Calculated properties

1. monoclinic NiPt₇GeSi₇ (Pm): GGA-PBE average distance from Ni to its 10 nearest neighbors 2.610 Å, average distance from Pt to its 10 nearest neighbors 2.697 Å
2. orthorhombic LiC (Immm), boron substituting for carbon (B_{C}), (100)-oriented, in-plane biaxial strain of -1.5%, 1 of 16 sites doped: HSE06@PBE calculated electronic gap between occupied and empty levels 1.807 eV, total magnetic moment per cell 1 μ_B, maximum local spin moment 0.138 μ_B
3. monoclinic PtSn₄ (C2/c), neutral platinum-site vacancy (V_{Pt}), Sn-rich environment, 30 atoms per supercell: r²SCAN E_f 1.35 eV
4. rhombohedral BiFeO₃, germanium substituting for iron (Ge_{Fe}), 1-in-6 replacement: GGA-PBE (remark: doubtful: the moment doesn't fit the electron count, so bands are partly filled on this k-mesh) total magnetic moment per cell 4.186 μ_B, maximum local spin moment 3.709 μ_B
5. trigonal Nb₂CN (P3m1), (11-20) surface, 8.1 Å thick film: r²SCAN (remark: doubtful: it includes the strain energy of another functional's geometry) surface energy γ 1.55 J/m^2
6. orthorhombic PtNi₃Al₄ (Cmmm), (100) surface, 5.8 Å thick film: GGA-PBEsol surface energy γ 2.29 J/m^2
7. trigonal SrZnAlSi₂ (P3m1), (11-20) surface, 4.2 Å thick film: PBE+D4 calculated energy band gap 0.00 eV
8. monoclinic ScInAlGaN₄ (Pm): r²SCAN (remark: doubtful: it includes the strain energy of another functional's geometry) enthalpy of mixing ΔH_mix from the Pm end members ScInGa₂N₄ and ScInAl₂N₄ -1.333 meV atom⁻¹
9. tetragonal RuPtNi₄Si₆ (I-42m): WC mean density of states in a window of roughly ±0.4 eV centred on EF 0.474 states/eV per atom
10. orthorhombic SiSn (Imm2), (010) surface, H-terminated 6.3 Å slab: PBE+D3 electron affinity 3.72 eV
11. VGe2 (P6222), (0001) surface, 10.9 Å film: PET-OMat-S (machine-learned potential) surface energy γ 1.22 J/m^2
12. Pt5NiSi3 (Amm2), (010) surface, 16.9 Å film: GGA-PBEsol work function φ 5.20 eV
13. alpha-SnO (P4/nmm): vdW-DF-C09 E_form -1.42 eV atom⁻¹ [lab value: formation enthalpy -280.71 kJ/mol (tetragonal, 298 K)]
14. monoclinic Al₅P₄As (Cm), neutral phosphorus-site vacancy (V_{P}) (site 1 of 2), simulation box of 30 atoms: SCAN total magnetic moment per cell 1 μ_B, maximum local spin moment 0.057 μ_B
15. monoclinic Rh₃Te₄ (C2/m): AM05 mean density of states in a window of roughly ±0.2 eV centred on EF 0.561 states/eV per atom
16. orthorhombic SnSiO₄ (C222₁), antimony substituting for tin (Sb_{Sn}), 1-in-4 replacement: GGA-PBEsol total magnetic moment per cell 1 μ_B, maximum local spin moment 0.193 μ_B
17. orthorhombic Ti₂N₂O (Cmc2₁): MACE-MPA-0 (machine-learned potential) bulk modulus 69 GPa
18. tetragonal In₂TeSe (P4/mmm): GGA-PBE lattice constant a 4.315 Å, lattice constant c 6.156 Å, mass density 6.318 g/cm³, mean distance to the closest neighbouring atom 3.051 Å, min. internuclear distance 3.051 Å
19. cubic Hf₂RuNi (Fm-3m): rVV10 mean density of states in a window of roughly ±0.2 eV centred on EF 0.781 states/eV per atom, ⟨vF⟩ 3.844 10⁵ m/s
20. monoclinic In₈Te₂Se₅S (Pm): PBEsol+D3(BJ) (remark: doubtful: the gap is so narrow that the bands may be inverted) electron effective mass 0.05 m_0
21. MgBe4SSe4 (Imm2), Br substituting for S, 1 in 5: GGA-PBEsol calculated widest band gap in the vicinity of the Fermi level 2.267 eV, calculated electronic gap between occupied and empty levels 0.000 eV
22. rhombohedral CoAl (R-3m): GGA-PBEsol lattice constant a 2.683 Å, lattice constant c 11.57 Å, mass density 5.931 g/cm³, mean distance to the closest neighbouring atom 2.474 Å, min. internuclear distance 2.474 Å [lab value: CoAl (B2, Pm-3m): density 6.14 g/cm³ (from lattice parameters)]
23. theta-Al₂O₃, (001) surface, 22.0 Å thick film: rigid-ion Morse (force field) surface energy γ 2.47 J/m^2 [lab value: Al2O3 (phase not stated): mean surface energy 0.905 J/m² (polycrystal)]
24. Fe3W (Fm-3m): MACE-MPA-0 (machine-learned potential) E_form 0.07 eV atom⁻¹
25. trigonal GaAlN₂ (P3m1): SevenNet-0 (machine-learned potential) E_form -0.99 eV atom⁻¹
26. hexagonal GaTe, two-dimensional structure, thickness of 3 layers: r²SCAN+D3(BJ) calculated energy band gap 0.97 eV [lab value: GaTe (P63/mmc): smallest direct gap 1.45 eV (film, optical transmission)]
27. IrO₂, (100)-oriented film, thickness t ≈ 11 Å: GGA-PBEsol mean density of states in a window of roughly ±0.2 eV centred on EF 0.811 states/eV per atom
28. MgTiO₃, chlorine substituting for oxygen (Cl_{O}) in a sheet, 1-in-18 replacement: GGA-PBEsol (remark: doubtful) electron affinity 2.09 eV
29. tetragonal MgSc₂Ga₂ (P4/mbm), (100) surface, 10.9 Å thick film: r²SCAN work function φ 3.61 eV
30. trigonal Mo₂S₂SeTe (P3m1), bismuth substituting for selenium (Bi_{Se}), 1-in-4 replacement: PBE+D3(BJ) substitution energy 1.94 eV
31. TiCu, (001)-oriented film, thickness t ≈ 12 Å: r²SCAN mean density of states in a window of roughly ±0.2 eV centred on EF 1.024 states/eV per atom
32. rhombohedral AgAl₃ (R-3m), (010) surface, 8.7 Å thick film: vdW-DF-C09 (remark: doubtful: it includes the strain energy of another functional's geometry) surface energy γ 1.28 J/m^2